Computed values

We ran DFT-LDA on a Sn$_{\mathrm{In}}$ center (next to 2 P and 2 Sb) in ordered In$_{0.4}$Ga$_{0.6}$P$_{0.4}$Sb$_{0.6}$ in Cm (site fraction 1/6) and found that its calculated HOMO-LUMO energy gap ΔE$_{HL}$ is 0.000 eV.
We ran r2SCAN meta-GGA on a Cu$_{\mathrm{i}}^{0}$ center in Ba$_{3}$Hf$_{2}$VO$_{9}$ in P$\bar{3}$m1 (vs. pure elements, 30 atoms/cell) (remark: doubtful) and found that its formation enthalpy is 4.01 eV.
When LiYbPb in P-6m2 is calculated with r2SCAN+rVV10, the volume is 24.2 Å³/atom. As measured, it has a volume of 25.42 Å³/atom (293 K, diffraction).
We ran DFT (PBEsol) on a Ti$_{\mathrm{Ge}}^{0}$ center in TiVGe in I4/mmm (30-site supercell) and found that its electronic density of states near the Fermi level (within about 0.4 eV) is 0.706 states/eV per atom.
We ran DFT-LDA on an O$_{\mathrm{i}}^{0}$ center in Ca$_{2}$N in R$\bar{3}$m (36-site supercell) and found that its electronic density of states near the Fermi level (within about 0.4 eV) is 0.287 states/eV per atom.
We ran r2SCAN meta-GGA on a Te$_{\mathrm{Br}}$ center (next to 3 Mn) in a sheet of PbMn$_{2}$Br$_{6}$ (site fraction 1/18) and found that its electron affinity is 5.77 eV.
When the (10-11) surface of Ag2CuAl2 in R-3m (4.9 Å film) is calculated with HSE06 hybrid DFT, the electronic density of states near the Fermi level (within about 0.2 eV) is 0.258 states/eV per atom.
When Y$_{5}$CuTe$_{4}$ (110) in I4/m (film thickness 6.7 Å) is calculated with DFT (PBEsol), the surface energy is 0.66 J/m2.
When a Sn$_{\mathrm{Pt}}^{0}$ center (site 3 of 3) in Sr$_{2}$Pt$_{4}$Ga$_{3}$Sn in P$\bar{4}$m2 (vs. pure elements, 30 atoms/cell) is calculated with HSE06 hybrid DFT (remark: doubtful: it includes the strain energy of another functional's geometry), the formation enthalpy is 1.68 eV.
We ran DSH on Ag$_{4}$CuAuV$_{2}$Te$_{8}$ in I$\bar{4}$m2 and found that its strong-absorption onset (α = 10 μm⁻¹) is 2.450 eV, its reflectivity at 589 nm is 29.61 %, its RI at 589 nm is 3.387, its absorption index k at 589 nm is 0.023, its RI at 193 nm is 2.004 and its absorption index k at 193 nm is 1.187.
We ran HSE06 hybrid DFT on Zn substituting for Ge in beta-MoGe2 in I4/mmm (1 in 18) (remark: doubtful: it includes the strain energy of another functional's geometry) and found that its ΔE$_{sub}$ is 0.73 eV.
When low-cristobalite BeF$_{2}$ is calculated with DSH, the calculated max. energy gap near E$_{F}$ is 15.72 eV and the calculated HOMO-LUMO energy gap ΔE$_{HL}$ is 15.72 eV.
We ran r2SCAN meta-GGA on the (010) surface of AgCu3Au4Sn4 in C2/m (6.5 Å film) (remark: doubtful: the k-mesh, or the interpolation on it, may be too coarse) and found that its electronic density of states near the Fermi level (within about 0.2 eV) is 0.279 states/eV per atom.
We ran HSE06 hybrid DFT on Li$_{2}$V$_{2}$Os$_{2}$SnPb in P$\bar{4}$m2 and found that its calculated band-gap energy is 0.70 eV.
When a Pb$_{\mathrm{Al}}$ center (next to 6 Al and 6 Ga) in ordered Ga$_{0.4}$Al$_{0.6}$ in R$\bar{3}$m (site fraction 1/21) is calculated with mBEEF (remark: doubtful: it includes the strain energy of another functional's geometry), the ΔE$_{sub}$ is 1.02 eV.
When CuInTe$_{2}$ (100) in Pmn2$_{1}$ (film thickness 11.0 Å) is calculated with r2SCAN+SOC (remark: doubtful: it includes the strain energy of another functional's geometry), the surface energy is 0.30 J/m2.
We ran DFT (PBEsol) on MgTi$_{3}$O$_{6}$ in R$\bar{3}$ and found that its E$_{form}$ is -2.95 eV atom⁻¹.
We ran optB88-vdW on La$_{2}$PdRh in Pm and found that its electronic density of states near the Fermi level (within about 0.4 eV) is 0.611 states/eV per atom.
When Ti$_{6}$Ta$_{2}$Mo in P$\bar{3}$ is calculated with N12 (remark: doubtful: it includes the strain energy of another functional's geometry), the E$_{form}$ is 0.03 eV atom⁻¹.
When Hf2ZrCu5 in I4/mmm is calculated with r2SCAN meta-GGA, the D$_{calc}$ is 10.32 g cm⁻³, the mean nearest-neighbor separation is 2.669 Å, the lattice parameter a is 4.577 Å, the c-axis length is 23.54 Å, the average bond length from Zr to its 9 closest atoms is 2.787 Å and the average bond length from Hf to its 9 closest atoms is 2.756 Å.
When a freestanding sheet of CdI2-type TiTe$_{2}$ (1 monolayer) is calculated with r2SCAN+D3(BJ), the electronic density of states near the Fermi level (within about 0.2 eV) is 0.417 states/eV per atom.
We ran EAM (force field) on Co$_{2}$NiAg (100) in I4/mmm (film thickness 3.6 Å) and found that its surface energy is 1.48 J/m2.
When a V$_{\mathrm{Y}}^{0}$ center in Y$_{2}$CSe in P6$_{3}$/mmc (vs. pure elements, 32 atoms/cell) is calculated with LAK (remark: doubtful: it includes the strain energy of another functional's geometry), the formation enthalpy is 6.89 eV.
We ran HSE06 hybrid DFT on Rh$_{8}$CoNi in P2/m and found that its magnetic moment is 0.50 μB/atom.
When a F$_{\mathrm{O}}$ center (site 7 of 8) in ordered Hf$_{0.5}$Ti$_{0.5}$GeO$_{4}$ in Pm (site fraction 1/32) is calculated with SevenNet-0 (machine-learned potential), the ΔE$_{sub}$ is -0.55 eV.
We ran r2SCAN+SOC on La$_{3}$Ir$_{2}$PtSn$_{3}$ (10$\bar{1}$0) in P$\bar{6}$2m (film thickness 13.0 Å) and found that its electronic density of states near the Fermi level (within about 0.2 eV) is 0.534 states/eV per atom.
When LuLaO$_{2}$ (11$\bar{2}$0) in R$\bar{3}$m (film thickness 8.4 Å) is calculated with HSE06 hybrid DFT, the calculated band-gap energy is 0.00 eV.
When CuGeP$_{2}$ in I$\bar{4}$2d is calculated with PET-OMAD-S (machine-learned potential), the lowest optical phonon frequency at Γ (imaginary shown as negative) is 91.60 cm⁻¹.
We ran DFT (PBEsol) on Nb substituting for Ta in TaCo2Cu in Fm-3m (1 in 8) and found that its electronic density of states near the Fermi level (within about 0.4 eV) is 0.540 states/eV per atom.
When ordered PbSe$_{0.5}$Te$_{0.5}$ (001) in I4$_{1}$/amd (film thickness 9.4 Å) is calculated with DFT (PBEsol), the surface energy is 0.29 J/m2.
We ran r2SCAN meta-GGA on a Hf$_{\mathrm{Sn}}^{0}$ center (site 1 of 2) in a sheet of HfNbSn$_{2}$S$_{8}$ (36-site supercell) and found that its electronic density of states near the Fermi level (within about 0.4 eV) is 0.268 states/eV per atom.
We ran RS-DDH on a F$_{\mathrm{i}}^{0}$ center in NaInTiF$_{6}$ in P312 (27-site supercell) (remark: doubtful) and found that its calculated max. energy gap near E$_{F}$ is 3.639 eV.